| formula | space group | system | functional | atomic volume [Å³/atom] | measured |
|---|---|---|---|---|---|
| GaInO3 | I4/mcm | under 7.5 GPa | GGA-PBEsol | 10.4 | GaInO3 (P63/mmc) at ambient pressure: volume 11.42 Å³/atom (diffraction) |